cotunnite-type barium hydride by HSE06+D3 -> lattice constant a 6.635 Å, lattice constant b 4.088 Å, lattice constant c 7.705 Å [expt.: a = 6.782, b = 4.16, c = 7.843 Å (orthorhombic cotunnite-type, 298 K, Pnma setting, neutron powder diffraction, on the paper's own axes)]
Sr2PbO4-type cadmium stannate by r²SCANh -> lattice constant a 5.567 Å, lattice constant b 9.907 Å, lattice constant c 3.189 Å [expt.: a = 5.546, b = 9.888, c = 3.193 Å (diffraction, on the paper's own axes)]
L12 LuPt3 (space group Pm-3m) by AM05 -> lattice constant a 4.020 Å [expt.: a = 4.027 Å (X-ray powder diffraction)]
yttrium chloride (space group C2/m) by revTPSS -> lattice constant a 6.975 Å, lattice constant b 12.080 Å, lattice constant c 7.776 Å, cell angle β 107.34 degrees [expt.: a = 6.92, b = 11.94, c = 6.44 Å (diffraction, on the paper's own axes)]
YB4 (space group P4/mbm) by r²SCAN+rVV10 -> lattice constant a 7.095 Å, lattice constant c 4.011 Å [expt.: a = 7.09, c = 4.01 Å (tetragonal D1e)]
cubanite (CuFe2S3) (space group Pnma) by DFT (PBE) -> lattice constant a 6.250 Å, lattice constant b 10.941 Å, lattice constant c 6.338 Å [expt.: a = 6.234, b = 11.12, c = 6.468 Å (diffraction, on the paper's own axes)]
calcium hexaboride (space group Pm-3m) by vdW-DF-cx -> lattice constant a 4.141 Å [expt.: a = 4.152 Å]
Ni2VGa (space group Fm-3m) by DFT (PBE) -> lattice constant a 5.807 Å [expt.: a = 5.806 Å (diffraction)]
gadolinium arsenide (space group Fm-3m) by PBE0 -> lattice constant a 5.892 Å [expt.: a = 5.854 Å]
α-Mg3Bi2 (space group P-3m1) by LAK -> lattice constant a 4.725 Å, lattice constant c 7.525 Å [expt.: a = 4.64, c = 7.4 Å]
chromium(II) fluoride (space group P21/c) by revTPSS -> lattice constant a 3.622 Å, lattice constant b 4.675 Å, lattice constant c 5.510 Å, cell angle β 120.86 degrees [expt.: a = 3.513, b = 4.713, c = 5.565 Å (293 K, powder XRD, on the paper's own axes)]
Cd1 Cs2 Ge3 Se8 (space group P212121) by HSE06+D3 -> lattice constant a 7.639 Å, lattice constant b 12.283 Å, lattice constant c 17.646 Å [expt.: a = 7.705, b = 12.682, c = 17.821 Å (293 K, diffraction, on the paper's own axes)]
Cs2 O12 Te1 W3 (space group P63) by DFT (PBE) -> lattice constant a 7.409 Å, lattice constant c 12.920 Å [expt.: a = 7.328, c = 12.408 Å (296 K, diffraction)]
TiFe (space group Pm-3m) by vdW-DF2 -> lattice constant a 3.003 Å [expt.: a = 2.975 Å (CsCl type)]
Cs1 Cu2 I3 (space group Cmcm) by r2SCAN meta-GGA -> lattice constant a 10.148 Å, lattice constant b 13.390 Å, lattice constant c 6.309 Å [expt.: a = 10.548, b = 13.172, c = 6.097 Å (diffraction, on the paper's own axes)]
Ba1 In2 O4 (space group P21/c) by r²SCAN+rVV10 -> lattice constant a 10.377 Å, lattice constant b 5.828 Å, lattice constant c 14.414 Å, cell angle β 109.94 degrees
1T-SnSe2 (space group P-3m1) by optB86b-vdW -> lattice constant a 3.857 Å, lattice constant c 6.106 Å [expt.: a = 3.81, c = 6.14 Å (single crystal)]
Th3N4 (space group R-3m) by PBE0 -> lattice constant a 3.857 Å, lattice constant c 27.410 Å [expt.: a = 3.871, c = 27.385 Å (Al4C3 type, 298 K, X-ray powder diffraction)]
Ba2 Bi1 In1 S5 (space group Cmc21) by PBE+D3 -> lattice constant a 4.160 Å, lattice constant b 18.237 Å, lattice constant c 12.724 Å [expt.: a = 4.253, b = 18.252, c = 12.685 Å (293 K, diffraction, on the paper's own axes)]
cubic potassium zinc fluoride by PBE+D3 -> lattice constant a 4.096 Å [expt.: a = 4.055 Å]
Ba1 Cu1 Nd2 O5 (space group P4/mbm) by PBE0 -> lattice constant a 6.710 Å, lattice constant c 5.822 Å [expt.: a = 6.695, c = 5.819 Å (diffraction)]
chromium arsenide (space group Pnma) by revPBE+D3 -> lattice constant a 5.440 Å, lattice constant b 3.530 Å, lattice constant c 5.982 Å [expt.: a = 5.741, b = 3.486, c = 6.222 Å (diffraction, on the paper's own axes)]
Mg2Si (space group Fm-3m) by rev-vdW-DF2 -> lattice constant a 6.344 Å [expt.: a = 6.34 Å (300 K)]
beta-gallium(II) sulfide (space group P63/mmc) by DFT-LDA -> lattice constant a 3.536 Å, lattice constant c 15.238 Å [expt.: a = 3.59, c = 15.44 Å (α, hexagonal)]
Cd1 Cs2 Se8 Sn3 (space group P212121) by optB86b-vdW -> lattice constant a 7.963 Å, lattice constant b 12.610 Å, lattice constant c 18.549 Å [expt.: a = 7.934, b = 12.734, c = 18.539 Å (293 K, diffraction, on the paper's own axes)]
Cd1 Cu1 O6 Se2 (space group P21/c) by r²SCAN+rVV10 -> lattice constant a 7.480 Å, lattice constant b 10.288 Å, lattice constant c 7.225 Å, cell angle β 93.55 degrees
beryllium bromide (space group Ibam) by DFT (PBE) -> lattice constant a 6.500 Å, lattice constant b 11.895 Å, lattice constant c 5.588 Å [expt.: a = 5.569, b = 10.405, c = 5.543 Å (diffraction, on the paper's own axes)]
lanthanum oxybromide (space group P4/nmm) by revPBE (remark: it relaxed far from the starting structure) -> lattice constant a 4.110 Å, lattice constant c 11.013 Å [expt.: a = 4.147, c = 7.376 Å (PbFCl type, X-ray diffraction)]
Ba3 P4 S16 Tb2 (space group Pbcn) by rev-vdW-DF2 -> lattice constant a 19.058 Å, lattice constant b 10.246 Å, lattice constant c 12.610 Å [expt.: a = 19.113, b = 10.261, c = 12.616 Å (293 K, diffraction, on the paper's own axes)]
zirconium dioxide (space group P42/nmc) by HSEsol -> lattice constant a 3.565 Å, lattice constant c 5.133 Å [expt.: a = 3.592, c = 5.179 Å (diffraction)]
In(OH)3 (space group R-3) by optB86b-vdW -> lattice constant a 11.335 Å, lattice constant c 6.865 Å
tetragonal SrC2 (space group I4/mmm) by OFR2 -> lattice constant a 4.058 Å, lattice constant c 6.756 Å [expt.: a = 4.11, c = 6.68 Å (tetragonal)]